We ran DFT-LDA on In2B2N3P in P3m1 and found that its density of states within about 0.2 eV of the Fermi level is 0.274 states/eV per atom.

When ordered CoGe₀.₅Si₂.₅Pd in P4mm, #99 is calculated with MACE-MPA-0 (machine-learned potential) (remark: doubtful: it relaxed to a cell whose proportions differ from the given one's by over 8%), the volume is 13 Å³/atom.

When Ca₂CoAg in P4/mmm, #123 ((001)-plane biaxial strain: +2%, cell clamped out of plane) is calculated with revPBE, the net magnetic moment is 0.2 μB/atom.

We ran rigid-ion Morse (force field) on CaZnO2 in P-4m2 (+1.5% biaxial strain in the (001) plane) (remark: doubtful: it relaxed to a cell whose proportions differ from the given one's by over 8%) and found that its volume is 13 Å³/atom.

We ran rVV10 on RuPBr in P-6m2, #187 (at p = 1 GPa) and found that its lattice constant a is 3.448 Å, its lattice constant c is 12.08 Å, its density is 5.659 g/cm³, its mean distance to the nearest neighbour is 2.567 Å, its shortest distance from Br to its first shell of neighbours is 2.729 Å and its longest distance from Br to its first shell of neighbours is 2.729 Å.

We ran GGA-PBE on β-CuCl and found that its volume is 20 Å³/atom. As measured, it has a volume of 21.25 Å³/atom (diffraction).

We ran GGA-PBE on wilkmanite (Ni₃Se₄) (under biaxial strain of +4.5% in the (010) plane) and found that its volume is 18 Å³/atom. When unstrained Ni3Se4 (C2/m) is measured, the volume is 16.79 Å³/atom (diffraction).

We ran GGA-PBEsol on Sr₂FeVO₆ in P4/mmm, #123 and found that its density of states within about 0.2 eV of the Fermi level is 0.262 states/eV per atom, its spin polarisation near the Fermi level is -32.77 % and its largest spin moment on one atom is 2.630 μB.

When ordered Ga₀.₅Al₁.₅O₃ in R3, #146 is calculated with PBE+D3, the mean electron effective mass is 0.37 m_e.

When MoP in P6₃/mmc, #194 (under biaxial strain of +1% in the (0001) plane) is calculated with GGA-PBEsol (remark: without LO-TO splitting), the highest zone-center phonon frequency is 456 cm-1. As measured, unstrained MoP (P-6m2) has a highest zone-centre phonon of 409 cm⁻¹ (single crystal, Raman at room temperature).

We ran GGA-PBE on WPI in P-6m2, #187 (at p = 2 GPa) and found that its density of states within about 0.2 eV of the Fermi level is 0.489 states/eV per atom.

We ran PET-OMat-S (machine-learned potential) on RuPd₂Pt₃Si₃ in Amm2, #38 and found that its shear modulus (Hill average) is 64.84 GPa, its Young's modulus (Hill average) is 175.0 GPa, its Poisson's ratio (Hill average) is 0.350, its longitudinal speed of sound in a polycrystal is 4.763 km/s, its transverse speed of sound in a polycrystal is 2.290 km/s and its elastic Debye temperature is 313.1 K.

We ran LDA (VWN) on InGaAlP₃ in P3m1, #156 (in the InGaAlAs₃ lattice) and found that its calculated band gap is 0.5 eV.

We ran mBJ on Sr2HfTiO6 in P4/mmm (at 12 GPa) (remark: doubtful) and found that its hole mass (harmonic mean over directions) is 1.396 m_e.

We ran PBE+U on CaTa₂V₂O₁₁ in R-3m, #166 and found that its lattice constant a is 5.629 Å and its lattice constant c is 26.02 Å.

We ran SevenNet-0 (machine-learned potential) on NiCo₂PtAl₂ in P-4m2, #115 (remark: doubtful: it relaxed to a cell whose proportions differ from the given one's by over 8%) and found that its formation energy is -0.1 eV/atom.

When CoCu3Al in P213 is calculated with GGA-PBE, the largest spin moment on one atom is 0.290 μB.

When Zn2SSe in Cm (+0.5% biaxial strain in the (100) plane) is calculated with Stillinger-Weber (force field), the energy relative to the unstrained cell is 0.480 meV/atom and the mean in-plane stress, positive in tension is 0.723 GPa.

We ran GGA-PBE on ordered Sc₀.₆₂₅In₀.₃₇₅N in Pmm2, #25 (uniaxially strained by +0.8% along [010]) and found that its mean electron effective mass is 0.34 m_e.

We ran EAM (force field) on TiMo in Cmmm (+3% uniaxial strain along [001]) (remark: doubtful: it relaxed to a cell whose proportions differ from the given one's by over 8%) and found that its volume is 17 Å³/atom.

When TiGeN2O in Cc (+0.75% shear strain between [001] and [100]) is calculated with GW (G0W0@PBE), the calculated smallest direct gap is 4.476 eV.

We ran MACE-MPA-0+D3(BJ) (machine-learned potential) on CsAgO in Cmcm, #63 and found that its volume is 29 Å³/atom. In the lab, CsAgO (I4/m) shows a volume of 27.01 Å³/atom (diffraction).

We ran GGA-PBE on Ta₂Si in I4/mcm, #140 ((001)-plane biaxial strain: +1.5%, cell clamped out of plane) and found that its density of states within about 0.2 eV of the Fermi level is 0.569 states/eV per atom.

When InBNP in P3m1 (at 8 GPa) is calculated with PET-OMat-S (machine-learned potential), the lowest optical phonon at the zone centre (negative if imaginary) is 120.3 cm⁻¹.

When HfZrO4 in P-4m2 is calculated with GW (G0W0@PBE), the calculated smallest direct gap is 6.015 eV.

When TiTaCo₆ in P4/mmm, #123 is calculated with DFT-LDA, the lowest optical phonon at the zone centre (negative if imaginary) is 146.2 cm⁻¹.

We ran r²SCAN on rocksalt TbN and found that its volume is 15 Å³/atom. Experimentally, TbN (Fm-3m) has a volume of 15.01 Å³/atom (diffraction).

We ran rigid-ion Morse (force field) on CaZn₅O₆ in P-4m2, #115 (remark: without LO-TO splitting) and found that its highest zone-center phonon frequency is 663 cm-1.

We ran SevenNet-l3i5 (machine-learned potential) on TiAlP2 in P-4m2 and found that its shear modulus (Hill average) is 24.85 GPa, its Young's modulus (Hill average) is 68.37 GPa, its elastic constant C11 is 131.0 GPa, its elastic constant C12 is 56.42 GPa, its elastic constant C13 is 82.57 GPa and its elastic constant C33 is 120.8 GPa.

We ran GW (G0W0@LDA) on InAl2Sb3 in P3m1 and found that its calculated band gap is 1.0 eV.

We ran MACE-MPA-0 (machine-learned potential) on ordered In₀.₅Al₀.₅Sb in P-4m2, #115 (remark: without LO-TO splitting) and found that its highest zone-center phonon frequency is 280 cm-1.

We ran r²SCAN on HfTiO4 in P-4m2 and found that its volume is 10 Å³/atom.